Computed values

Within PBEsol, MnFe11Ir4 (Pm-3m) (under biaxial strain of -1.6% in the (001) plane) is found to have an atomic volume of 12 A^3/atom.

UPd2Si2 (I4/mmm) (under biaxial strain of +2.4% in the (001) plane) was studied in r2SCAN (remark: doubtful: the cell isn't fully relaxed), where its electronic density of states near the Fermi level (within about 0.4 eV) equals 0.598 states/eV per atom, its maximum site-projected spin moment equals 2.459 Bohr magnetons, its energy difference ΔE with respect to the unstrained lattice equals -22.95 meV per atom and its mean biaxial stress (tension positive) equals 1.115 GPa. As measured, unstrained UPd2Si2 (ThCr2Si2 type, I4/mmm) has an ordered moment of 1.9 μB (for U, 8 K, elastic neutron scattering).

rutile-type TaO2 (+1.5% axial strain in the [100] direction) was studied in LAK, where its electronic density of states near the Fermi level (within about 0.2 eV) equals 0.341 states/eV per atom.

PdFe8Pt3 (P2/m) was studied in PBEsol, where its average distance from the Pd site to its 12 nearest neighbors equals 2.635 Å.

Within r2SCAN, Mg2PN3 (Cmc21) is found to have a Debye temperature Θ_D from the average sound velocity of 831.1 K.

Within LAK, CoV (Pm-3m) (-0.5% axial strain in the [110] direction) is found to have a total magnetic moment per atom of 1.0 μB/atom.

K2SnAs2 (Ibam) (-1.6% axial strain in the [010] direction) was studied in HSE06, where its atomic volume equals 34 A^3/atom.

Within EAM (force field), Co3AlCu3 (Imm2) is found to have a bulk modulus B_0 of 106 GPa.

Y2Au3Si (Pmm2) (under biaxial strain of +0.5% in the (100) plane) was studied in vdW-DF-C09, where its calculated E_gap equals 0.0 eV.

Within HSE06, MgIn2SiSn2 (Ibam) (remark: doubtful: it includes the strain energy of another functional's geometry) is found to have a ΔE_f of 0.1 eV/atom.

Within r²SCAN+D3(BJ), Ga6As3P2Sb (Cm) is found to have a median of the energy distribution of optical transitions of 3.555 eV.

Within HSEsol, Sc7P3 (P63mc) is found to have a calculated E_gap of 0.0 eV.

La3Sn4Ge2 (C2/m) was studied in MACE-MPA-0 (machine-learned potential), where its atomic volume equals 28 A^3/atom.

Within WC, hcp Ni (P63/mmc) (+3% [0001] uniaxial strain, lateral dimensions fixed) is found to have an electronic density of states near the Fermi level (within about 0.2 eV) of 1.950 states/eV per atom, a ⟨v_F⟩ of 2.227 10⁵ m/s, a spin polarization ratio near the Fermi energy of -82.25 % and a maximum site-projected spin moment of 0.665 Bohr magnetons. Measurements on unstrained Ni (Fm-3m) find an ordered moment of 0.6 μB (for Ni, reduced to saturation at 0 K).

V2MoO8 (Cmm2) was studied in PBEsol0, where its calculated E_gap equals 2.7 eV.

Within SevenNet-0 (machine-learned potential), Pb2CdTe3 (I4/mmm) is found to have an atomic volume of 34 A^3/atom.

Within r²SCAN+D3(BJ), RuO4 (C2/c) (under biaxial strain of -3% in the (100) plane) (remark: doubtful) is found to have a hole eff. mass (directional harmonic avg.) of 2.172 mₑ.

Within PBEsol, rock-salt NbC (Fm-3m) is found to have a bulk modulus B_0 of 322 GPa. Experimentally, NbC (Fm-3m) has a bulk modulus of 307 GPa (initial value from lattice parameter compression, shock-based marker pressure scale, high-pressure X-ray diffraction).

Within PBEsol, TaW2N3 (R32) is found to have a bulk modulus B_0 of 390 GPa.

spinel CdCr2S4 (Fd-3m) was studied in PBEsol (remark: doubtful: the gap is so narrow that the bands may be inverted), where its electron band mass equals 0.21 mₑ.

Within TM, SnS (P21/m) (remark: doubtful: it includes the strain energy of another functional's geometry) is found to have a ΔE_f of -0.6 eV/atom. Measurements on SnS (Pnma) find a formation enthalpy of -100 kJ/mol (298 K).

Within HSE12s+SOC, In7Te (Fm-3m) (-0.8% axial strain in the [111] direction) (remark: doubtful) is found to have an electronic density of states near the Fermi level (within about 0.2 eV) of 0.406 states/eV per atom.

Sn3GeS4 (P2/c) (using the Sn3GeSe4 cell parameters) was studied in PBEsol, where its average distance from each atom to its closest neighbor equals 2.655 Å and its average distance from the S site to its 6 nearest neighbors equals 2.933 Å.

NpI3 (P63/m) was studied in MS0, where its maximum site-projected spin moment equals 3.982 Bohr magnetons.